DFT results

ReCoNi2 (space group Pmmn), no spin / r2SCAN meta-GGA / shear modulus of elasticity 115 GPa / tensile modulus 305 GPa
B$_{2}$F$_{2}$O$_{3}$Pb (space group Pc) / r²SCAN+rVV10 / shear modulus of elasticity 65.9 GPa / tensile modulus 148 GPa
Pb2WO5 (space group C2/m) / r2SCAN meta-GGA / shear modulus of elasticity 16 GPa / tensile modulus 42 GPa
La2TaN2 (space group P4/nmm) / r2SCAN meta-GGA / shear modulus of elasticity 49 GPa / tensile modulus 131 GPa
CaIn$_{2}$NaRh$_{2}$ (space group P2$_{1}$/m) / r2SCAN meta-GGA / shear modulus of elasticity 20 GPa / tensile modulus 55 GPa
IrRhSi$_{2}$ (space group P2$_{1}$/m), spin-paired calculation / r2SCAN meta-GGA / shear modulus of elasticity 100 GPa / tensile modulus 261 GPa
CFNSi$_{2}$ (space group P3m1) / r²SCAN+rVV10 / shear modulus of elasticity 58 GPa / tensile modulus 144 GPa
AuDyInPt (space group P4/nmm) / DFT (PBE) / shear modulus of elasticity 12.8 GPa / tensile modulus 37 GPa
IrOsTi$_{2}$ (space group P4/mmm) / r2SCAN meta-GGA / shear modulus of elasticity 112 GPa / tensile modulus 292 GPa
AuK$_{2}$PSe$_{4}$ (space group P2$_{1}$/m) / r²SCAN+rVV10 / shear modulus of elasticity 8.3 GPa / tensile modulus 21.8 GPa
TlSrF3 (space group R3c) / r²SCAN+rVV10 / shear modulus of elasticity 11 GPa / tensile modulus 31 GPa
Na$_{5}$O$_{5}$Ta (space group C2/c) / r²SCAN+rVV10 / shear modulus of elasticity 32 GPa / tensile modulus 81 GPa
Ca$_{3}$Ga$_{2}$Ru$_{2}$Si$_{4}$ (space group Immm) / r2SCAN meta-GGA / shear modulus of elasticity 58 GPa / tensile modulus 145 GPa
B$_{4}$Ni$_{4}$Tm (space group P4$_{2}$/nmc) / DFT (PBE) / shear modulus of elasticity 65 GPa / tensile modulus 176 GPa
C40 Si$_{2}$V (space group P6$_{2}$22) / r2SCAN meta-GGA / shear modulus of elasticity 162.6 GPa / tensile modulus 379 GPa; vs experimental value: shear modulus 147.9 GPa (single crystal, Hill average of measured single-crystal elastic constants), Young's modulus 342.6 GPa (single crystal, Hill average of measured single-crystal elastic constants)
LaPd$_{2}$Sb$_{2}$ (space group P4/nmm) / r2SCAN meta-GGA / shear modulus of elasticity 24 GPa / tensile modulus 66 GPa